First-principles data

When MoTi2S4Se2 (P-3m1, No. 164) is calculated with PET-MAD-S 1.6 (machine-learned potential) (remark: doubtful: it includes the strain energy of another functional's geometry), the formation energy is -1.17 eV atom⁻¹.

When Nb3GeO6 (P6322, No. 182) (+0.8% biaxial strain in the (0001) plane) is calculated with r2SCAN meta-GGA, the out-of-plane strain ε⊥ for the (0001) orientation is -0.276 %.

We ran MACE-MPA-0 (machine-learned potential) on molybdenum chromium silicide (Mo4CrSi3) (I4/mcm, No. 140) and found that its elastic stiffness coefficient c44 is 90.93 GPa, its Voigt-Reuss-Hill Poisson ratio ν_VRH is 0.322, its longitudinal wave velocity of the polycrystalline aggregate is 7.170 km/s, its S-wave velocity of the polycrystalline material is 3.675 km/s and its Debye characteristic temperature from elastic data is 512.5 K.

We ran GGA-PBEsol on thallium chromium fluoride (Tl2CrF6) (P-3m1, No. 164) and found that its magnetic moment is 0.22 μ_B/atom.

We ran CHGNet 0.3.0 (machine-learned potential) on BaGeV2O8 (P-3m1, No. 164) and found that its lowest Γ-point phonon frequency excluding acoustic modes (imaginary reported as negative) is -59.77 cm⁻¹.

We ran r2SCAN meta-GGA on HfAuSi2 (P4/nmm) and found that its DOS within ~0.2 eV of EF is 0.369 states/eV per atom.

When MnAgIn2Te4 (I-42m) (-1.5% biaxial strain in the (001) plane) is calculated with r2SCAN meta-GGA, the DOS within ~0.2 eV of EF is 0.344 states/eV per atom, the degree of spin polarisation around EF is -72.71 % and the maximum spin magnetic moment on a single atom is 4.101 Bohr magnetons.

We ran HSEsol on titanium vanadium chromium nitride (Ti3VCrN5) (R3m, No. 160) and found that its calculated band gap is 0.00 eV.

Measurements on K2PtCl6 (Fm-3m) find a density of 3.499 g/cm³. We ran GGA-PBEsol on K2PtCl6 (P4/mnc) and found that its ρ is 3.517 g/cm³, its mean nearest-neighbour (NN) spacing is 2.533 Å, its lattice parameter a is 6.820 Å, its cell parameter along the c axis is 9.868 Å and its avg. 1NN shell distance (Cl site) is 2.318 Å.

When C4H20B4Cl2N2O6 (P-1, No. 2) is calculated with vdW-DF3-opt2, the calculated band gap is 3.88 eV.

We ran MACE-MPA-0 (machine-learned potential) on Y3Pt3Sn intermetallic (Cmcm, No. 63) and found that its bulk modulus B0 is 87 GPa.

We ran GGA-PBEsol on Rb5CuO2Te (P4/mmm, No. 123) and found that its atomic volume is 32.0 Å3/atom.

We ran BEEF-vdW on lanthanum titanium iron germanide (LaTiFe2Ge2) (P-3m1, No. 164) and found that its DOS within ~0.2 eV of EF is 0.698 states/eV per atom.

We ran MACE-MPA-0 (machine-learned potential) on a two-dimensional structure of BiSb3SeTe5 (+1% uniaxial strain in its plane, at right angles to a shortest lattice vector) and found that its elastic strain energy is 0.397 meV per atom and its uniaxial stress (tension positive) is 0.404 N/m.

When CaBi2TiO6 (P-6m2) is calculated with SevenNet-l3i5 (machine-learned potential), the atomic volume is 15.4 Å3/atom.

When minium (lead(II,IV) oxide) is calculated with r2SCAN meta-GGA, the me* is 0.38 m_0.

When SnC (P3m1) is calculated with r2SCAN meta-GGA, the hole effective mass (harmonic mean over directions) is 0.232 m_0.

When Pd3In2Sn3 intermetallic (R-3m, No. 166) (at 10 GPa) is calculated with r²SCAN+rVV10+SOC, the atomic volume is 18.4 Å3/atom.

When silver carbonate (P21/m, No. 11) (+1.5% uniaxial strain along [100], other dimensions held) is calculated with HSE06 hybrid DFT, the calculated Eg^dir is 2.686 eV.

We ran WC on K5H4Cl (R-3m, No. 166) and found that its median optical transition energy is 6.908 eV.

When SrMgSi4 (P6/mmm) is calculated with PET-OMat-S (machine-learned potential), the G_VRH is 31.17 GPa, the Young's modulus (Voigt–Reuss–Hill average) is 77.13 GPa and the Voigt-Reuss-Hill Poisson ratio ν_VRH is 0.237.

When RhAu8 intermetallic (I4/mmm, No. 139) (+3% uniaxial strain along [001]) is calculated with r²SCAN+rVV10, the DOS within ~0.2 eV of EF is 0.428 states/eV per atom.

When yttrium nickel phosphide (YNi2P2) (Fddd, No. 70) is calculated with PBEsol+DMFT, the calculated band gap is 0.00 eV.

When SbOBr (P4/nmm) (+3% biaxial strain in the (001) plane) is calculated with HSE06+D3, the out-of-plane strain ε⊥ for the (001) orientation is -3.614 %.

When Fe2Rh8Zn2SnPb3 (I4/mmm, No. 139) (+0.8% uniaxial strain along [001]) is calculated with HSE06 hybrid DFT (remark: doubtful: the run may have ended in a false, metastable or unconverged electronic or spin state), the DOS within ~0.4 eV of EF is 0.305 states/eV per atom, the degree of spin polarisation around EF is -32.41 % and the maximum spin magnetic moment on a single atom is 3.644 Bohr magnetons.

We ran GGA-PBEsol on sodium gold iodide (Na4AuI5) (R-3m, No. 166) and found that its formation energy is -1.09 eV atom⁻¹.

When MgSb4O8 (P-1, No. 2) (on the lattice of MgBi4O8) is calculated with r2SCAN meta-GGA, the strong-absorption onset (α = 10 μm⁻¹) is 2.579 eV, the reflectance at 589 nm is 22.81 %, the 589 nm refractive index is 2.826, the k at 589 nm is 0.082, the 193 nm refractive index is 1.782 and the k at 193 nm is 1.415.

We ran r2SCAN meta-GGA on Nb2Co2GeSi (Pmc21, No. 26) and found that its formation energy is -0.58 eV atom⁻¹.

In the lab, WP (Pnma) shows a volume of 14.39 Å³/atom (diffraction). When MnP-type tungsten phosphide (Pnma, No. 62) is calculated with GGA-PBEsol, the atomic volume is 14.3 Å3/atom.

We ran r2SCAN meta-GGA on Ni9BiSb2O3 (P-3m1) and found that its calculated band gap is 0.00 eV.

We ran PET-OMat-S (machine-learned potential) on HfCo2Ga (P4/mmm) and found that its atomic volume is 13.7 Å3/atom.

We ran PBEsol+SOC on UPd5Al2 (I4/mmm) and found that its magnetic moment is 0.21 μ_B/atom.